formula  space group  system  theory  remark  result  observed
tetragonal CuAlTe2  I-42d  -  DFT (PBEsol)  -  bulk modulus 58 GPa  -
tetragonal ordered Al0.5In0.5  P4/mmm  -  DFT (PBEsol)  -  volume 21.2 Å³/atom  -
cubic La4PTe3  Pm-3m  -  optB88-vdW  -  elastic Debye temperature 222.6 K  -
PbFCl-type CaFCl  -  -  AM05  doubtful  hole mass (harmonic mean over directions) 1.450 m_e  -
rhombohedral LiAsF6  R-3  -  DFT (PBEsol)  -  formation energy -2.41 eV/atom  -
GaAl2Sb3  P3m1  -  PET-OMAD-S (machine-learned potential)  -  mean lattice thermal conductivity at 300 K 32.61 W/(m K); lattice thermal conductivity across the c axis at 300 K 33.13 W/(m K); lattice thermal conductivity along the c axis at 300 K 31.55 W/(m K); mean lattice thermal conductivity at 300 K with a single isotope of each element 33.19 W/(m K)  -
cubic In3BP4  P-43m  -  DFT (PBE)  -  volume 21.9 Å³/atom  -
trigonal HfTaN2  P-3m1  -  r2SCAN meta-GGA  -  density of states within about 0.2 eV of the Fermi level 0.395 states/eV per atom; mean Fermi velocity 5.032 10⁵ m/s; Drude plasma energy (mean over directions) 5.372 eV; Drude plasma energy (in the basal plane) 5.939 eV; Drude plasma energy (along c) 4.003 eV; resistivity times mean free path, ρλ (mean over directions) 10.08 10⁻¹⁶ Ω m²  -
WCo2Al  P4/mmm  -  SevenNet-0 (machine-learned potential)  without LO-TO splitting  highest zone-center phonon frequency 308 cm-1  -
hexagonal close-packed Rb  -  -  r2SCAN meta-GGA  -  density of states within about 0.2 eV of the Fermi level 0.838 states/eV per atom; energy relative to the bcc structure 6.62 meV/atom  -
vacancy-ordered double perovskite Cs2SnCl6  -  at 1.5 GPa  PET-OMAD-S (machine-learned potential)  -  volume 27.8 Å³/atom  Cs2SnCl6 (Fm-3m) at ambient pressure: volume 30.77 Å³/atom (diffraction)
tetragonal Ga2AlAs3  I-4m2  +2.25% uniaxial strain along [100]  r2SCAN meta-GGA  -  hole mass (harmonic mean over directions) 0.163 m_e; energy relative to the unstrained cell 4.259 meV/atom; uniaxial stress, positive in tension 2.591 GPa  -
orthorhombic Sr2CuO3  Immm  on the lattice of Sr2PdO3  r2SCAN meta-GGA  -  mean distance to the nearest neighbour 2.173 Å; mean distance from the Cu site to its 4 nearest neighbours 1.981 Å  -
ZnTe  -  -  PBEsol on HSE06 bands + spin-orbit coupling  -  electron mobility at 300 K (mean over directions) 1411 cm²/(V s); hole mobility at 300 K (mean over directions) 167.1 cm²/(V s)  electron mobility 340 cm²/(V s) (zincblende, 300 K), hole mobility 100 cm²/(V s) (298 K)
TiF2  Fm-3m  -  revPBE  -  largest spin moment on one atom 1.588 μB  -
hexagonal BaAgBi  P63/mmc  -  optB88-vdW  -  computed band gap 0.00 eV  -